DFT results

Within DFT (PBEsol), monoclinic YP5 (yttrium pentaphosphide) (P21/m, monoclinic) (+1% uniaxial strain along [100]) is found to have an average volume per atom of 19.7 Å3/atom.
Within r2SCAN+D3(BJ), Bi4S3 (R-3m) is found to have an average volume per atom of 28.6 Å3/atom.
tetragonal Cd-Cu compound CdCu8 (I4/mmm, tetragonal) was studied in SevenNet-l3i5 (machine-learned potential), where its average volume per atom equals 12.9 Å3/atom.
Within r2SCAN meta-GGA, In7GaP5Sb3 (R3m) is found to have an average volume per atom of 28.4 Å3/atom.
monoclinic AsSe (arsenic monoselenide) (P21/c, monoclinic) (-2% uniaxial strain along [010]) was studied in r2SCAN+D3(BJ), where its average volume per atom equals 26.5 Å3/atom. In experiments on unstrained AsSe (P21/c), the volume is 26.63 Å³/atom (diffraction).
Within PET-OMat-S (machine-learned potential), Ti2NbRuN4 (P-6m2) is found to have an average volume per atom of 10.3 Å3/atom.
hexagonal MgS (magnesium sulfide) (P63mc, hexagonal) (started as P63mc) was studied in r2SCAN+D4, where its average volume per atom equals 22.5 Å3/atom. When MgS (Fm-3m) is measured, the volume is 17.61 Å³/atom (diffraction).
trigonal NpH3 (neptunium trihydride) (P-3m1, trigonal) (+1.2% biaxial strain in the (0001) plane) was studied in MACE-MPA-0 (machine-learned potential) (remark: doubtful), where its average volume per atom equals 10.1 Å3/atom.